With r2SCAN meta-GGA, we obtain for Pd4AuTe (Cmmm) an incompressibility of 150 GPa.

With r2SCAN+rVV10, we obtain for CaLa2P2 (P4/mbm) an incompressibility of 67 GPa.

With r2SCAN meta-GGA, we obtain for InZnBa2 (P4/mmm) a wavelength of the reflectance dip of 740 nm and a R at the reflectance dip of 58 %.

Calculations on AlIn2MgBa (I-4m2) with r2SCAN meta-GGA yield a barium 5d density of states at the Fermi energy per eV per barium atom of 0.46, an indium 5s density of states at the Fermi energy per eV per indium atom of 0.022, an indium 5p density of states at the Fermi energy per eV per indium atom of 0.38 and an aluminum 3p density of states at the Fermi energy per eV per aluminum atom of 0.18.

In experiments on V3Ga (Pm-3n), the density is 6.6 g/cm³ (A15 (Cr3Si type)). With r2SCAN meta-GGA, we obtain for A15 V3Ga (Pm-3n) a rigidity modulus of 67.3 GPa, a Young's modulus E of 173 GPa, a Poisson ratio (ν) of 0.29, a density of 6.62 g/cm³, a bulk modulus of 136 GPa and a universal elastic anisotropy (A_U) of 0.01.

Calculations on CoCl2·6H2O (C2/m) with r2SCAN+U+rVV10 yield a mean Bader charge on cobalt atoms of 1.42 e, a mean Bader charge on oxygen atoms of -1.25 e, a mean Bader charge on hydrogen atoms of 0.63 e and a mean Bader charge on chlorine atoms of -0.73 e.

Calculations on VO(SeO3)·H2O (P-1) with HSE06 hybrid DFT yield a maximum absolute site-projected moment within V spheres of 0.71 Bohr magnetons and a maximum absolute site-projected moment within O spheres of 0.12 Bohr magnetons.

With r2SCAN shifted to the HSE06 gap, we obtain for NiSc7Cl12 (R-3) a RI at 589 nm (polarization ⊥ c) of 2.53 and a RI at 589 nm (along c) of 1.72.

With r2SCAN meta-GGA, we obtain for Ru3CrSc2 (P63/mmc) a shortest Ru–Ru bond length of 2.53 Å, a distance between the nearest chromium and ruthenium atoms of 2.56 Å and a distance between the nearest scandium and ruthenium atoms of 2.96 Å.

Calculations on SrTeS3 (Pna21) with r2SCAN+rVV10 yield a B/G of 2.25, a compressional wave velocity of 3.63 km s⁻¹, a transverse elastic wave velocity v_t of 1.92 km s⁻¹, an average elastic wave velocity v_m of 2.14 km s⁻¹, a Debye temperature T_D of 214 K and a glass limit of κ_lat of 0.47 W/mK.

Calculations on AlGa2Ag3 (Pmmn) with r2SCAN meta-GGA yield a N(E_F) of 0.25 per eV per atom.

Calculations on LaRuAsO (P4/nmm) with r2SCAN meta-GGA yield a V/N of 18.2 Å^3/atom.

Calculations on NbCr2MnO8 (Cmmm) with HSE06 hybrid DFT yield a theoretical minimum vertical gap between the valence and conduction bands of 0.96 eV.

Calculations on Ce2SrS4 (I-42d) with r2SCAN meta-GGA yield a distance between the nearest cerium and sulfur atoms of 2.87 Å and a distance between the nearest strontium and sulfur atoms of 2.97 Å.

Calculations on MnCo3Ga2 (Cmmm) with r2SCAN meta-GGA (remark: metallic, and in good metals electrons carry most of the heat) yield a B/G of 1.86, a compressional wave velocity of 5.77 km s⁻¹, a transverse elastic wave velocity v_t of 3.23 km s⁻¹, an average elastic wave velocity v_m of 3.59 km s⁻¹, a Debye temperature T_D of 470 K and a glass limit of κ_lat of 1.3 W/mK.

Calculations on Ca2Mg12Ga7 (P-3) with r2SCAN meta-GGA yield a principal component of the electric field gradient at the calcium site of -0.75 ×10²¹ V/m², a η of the EFG at Ca of 0.00, an absolute value of the nuclear quadrupole coupling constant of calcium of 0.743 MHz and a highest NQR transition frequency for Ca of 0.159 MHz.

With r2SCAN+rVV10, we obtain for C16H10F10KNO (P-1) an effective mass of electrons of 0.91 m₀.

Calculations on AlLaS3 (Pna21) with r2SCAN meta-GGA yield a number of electrons in occupied 5d states per La atom of 1.6, a number of electrons in occupied 4f states per La atom of 0.2, a mean energy of the filled lanthanum 4f states measured from the valence band edge of -1.30 eV, a number of electrons in occupied 3p states per Al atom of 1.6, a number of electrons in occupied 3p states per S atom of 4.8 and a mean energy of the filled sulfur 3p states measured from the valence band edge of -1.88 eV.

With r2SCAN+U+rVV10, we obtain for CoCsBr3 (C2/m) a V/N of 33.9 Å^3/atom.

Calculations on RuNi2V (P4/mmm) with r2SCAN meta-GGA yield an ω_p of 3.93 eV, a Fermi velocity v_F (rms) of 4.02 ×10⁵ m/s, an interconnect figure of merit ρλ of 14.3 ×10⁻¹⁶ Ω m², a lowest free-carrier plasma energy of 3.33 eV, a max. plasma freq. of 4.91 eV and a product of resistivity and electron mean free path along the most favourable axis of 9.75 ×10⁻¹⁶ Ω m².

Calculations on Y2Pd3Ga4Al (P-4m2) with r2SCAN meta-GGA yield an unscreened Drude plasma frequency ħω_p of 5.23 eV, a lowest principal unscreened plasma frequency of 3.23 eV, a lowest volume plasmon energy E_p of 13.85 eV, a −Re(ε)/Im(ε) at a wavelength of 633 nm of 0.71, a solar absorptivity of the opaque material of 35 % and a VLT (10 nm film) of 40 %.

Calculations on Nb2Cs3Cl9 (P63/mmc) with HSE06 hybrid DFT yield a maximum absolute site-projected moment within Nb spheres of 0.55 Bohr magnetons.

With r2SCAN meta-GGA, we obtain for NbCdO3F (P21/m) an energy above the ground-state hull of 17 meV/atom, a cohesive energy per atom of 5.38 eV per atom and a density of 5.47 g/cm³.

Calculations on BaPb2(CO3)2F2 (R-3m) with r2SCAN+rVV10 yield a conduction-band density-of-states effective mass of 6.1 m₀, a N_c at 300 K of 3.8e+20 per cm³, a gap to the next-higher conduction band of 0.62 eV, an effective mass of a hole (m*_h) of 1.4 m₀, a m*_DOS,h of 12 m₀ and a N_V (300 K) of 1e+21 per cm³.

Calculations on Zr2Hf2O (P4/mmm) with r2SCAN meta-GGA yield an incompressibility of 138 GPa.

When Mn2Sr2O5 (Pbam) is measured, the ordered moment is 3.44 μB (for Mn, 20 K, neutron powder diffraction). Calculations on Mn2Sr2O5 (Cmmm) with HSE06 hybrid DFT yield a maximum absolute site-projected moment within Mn spheres of 3.14 Bohr magnetons.

Calculations on SnHfMg2 (P4/mmm) with r2SCAN meta-GGA yield a distance between the nearest hafnium and tin atoms of 3.05 Å and a shortest Mg–Mg bond length of 3.05 Å.

Calculations on Sc4Rh2Ga (R-3m) with r2SCAN meta-GGA yield a scandium 3d density of states at the Fermi energy per eV per scandium atom of 0.59, a rhodium 4d density of states at the Fermi energy per eV per rhodium atom of 0.19, a gallium 4s density of states at the Fermi energy per eV per gallium atom of 0.068 and a gallium 4p density of states at the Fermi energy per eV per gallium atom of 0.34.

With r2SCAN meta-GGA, we obtain for RuNi3V2 (Cmmm) a net magnetic moment μ of 0.00 μB/atom.

With r2SCAN+rVV10, we obtain for SnPdBaSb (Cmcm) (remark: metallic, and in good metals electrons carry most of the heat) a B/G of 2.34, a compressional wave velocity of 3.64 km s⁻¹, a transverse elastic wave velocity v_t of 1.90 km s⁻¹, an average elastic wave velocity v_m of 2.13 km s⁻¹, a Debye temperature T_D of 209 K and a glass limit of κ_lat of 0.45 W/mK.

Calculations on AgScY2O (P4/mmm) with r2SCAN meta-GGA yield a principal component of the electric field gradient at the silver site of 5.21 ×10²¹ V/m², a η of the EFG at Ag of 0.00, a principal component of the electric field gradient at the oxygen site of -1.01 ×10²¹ V/m², a η of the EFG at O of 0.00, an absolute value of the nuclear quadrupole coupling constant of oxygen of 0.625 MHz and a highest NQR transition frequency for O of 0.188 MHz.

Calculations on SmTe3 (Cmcm) with r2SCAN+rVV10 yield an elastic constant C11 of 104 GPa, an elastic constant C12 of 13.1 GPa, an elastic constant C13 of 66.4 GPa, an elastic constant C22 of 58.6 GPa, an elastic constant C23 of 12.6 GPa and an elastic constant C33 of 106 GPa.